Simulation summary

formula  symmetry  case  theory  remark  V/N [Å³ per atom]  observed
rock-salt InAs  Fm-3m  -2% isotropic strain within the (001) plane  r2SCAN+SOC  -  22.2  unstrained InAs (F-43m): volume 27.79 Å³/atom (diffraction)
Cd3HgZn2Te6  P3m1  -  Stillinger-Weber (force field)  -  31.9  -
Pb<sub>3</sub>ZnSe<sub>3</sub>Te  R3m  -  MACE-MPA-0 (machine-learned potential)  -  29.5  -
TiNbCN  P2<sub>1</sub>/m  -  OFR2  -  10.3  -
CaGe<sub>2</sub>Te<sub>3</sub>  Immm  -  DFT-LDA  -  26.9  -
In2Ga2BAs5  I-4m2  -  HISS  -  22.5  -
BaGaPO  P3m1  -  TM  -  21.5  -
MgRu<sub>2</sub>Al<sub>3</sub>  P4/mmm  -  DFT-LDA  -  14.4  -
HfMoS<sub>3</sub>Te  P3m1  pressure: 4 GPa  rVV10  -  20.4  -
PdSe<sub>2</sub>Br<sub>6</sub>  P-1  -  optB88-vdW  -  28.5  -
Pd3Pt3Ag2  P2/m  -  vdW-DF2  -  17.7  -
Heusler MnFe<sub>2</sub>Si  -  +0.8% isotropic strain within the (110) plane  HSE  doubtful  12.3  unstrained MnFe2Si (Fm-3m): volume 10.92 Å³/atom (diffraction)
GePb<sub>2</sub>  P3m1  -  DFT-LDA  -  34.2  -
MgIr<sub>2</sub>Ga  P4/mmm  -  r2SCAN+rVV10  -  13.9  -
Ba2Zn4AlGaPb2  Amm2  -  HSE  -  25.2  -
ordered BeZn<sub>0.5</sub>Cd<sub>0.5</sub>Te<sub>2</sub>  Pc  -  HSEsol  -  25.9  -
ordered In<sub>0.5</sub>Ga<sub>0.5</sub>As  R3m  -  r²SCAN  -  25.6  -
ordered YTa<sub>0.5</sub>Nb<sub>0.5</sub>O<sub>4</sub>  P2  -  HSEsol+SOC  -  11.9  -
KTlGe  P-6m2  -  r²SCAN  -  33.5  -
TaRhRu  P6<sub>3</sub>/mmc  -  r²SCAN  -  15.0  -
tetragonal AgGaS<sub>2</sub>  -  +1.5% [001] uniaxial strain  r2SCAN+D3(BJ)  -  21.2  unstrained AgGaS2 (I-42d): volume 21.30 Å³/atom (diffraction)
Pd<sub>5</sub>Ge  C2/m  -  BLYP  -  16.5  -
SrMg<sub>2</sub>N<sub>2</sub>  P-3m1  -  r²SCAN  -  14.3  -
Ru2IrAg  Pmmm  -  r²SCAN  -  14.6  -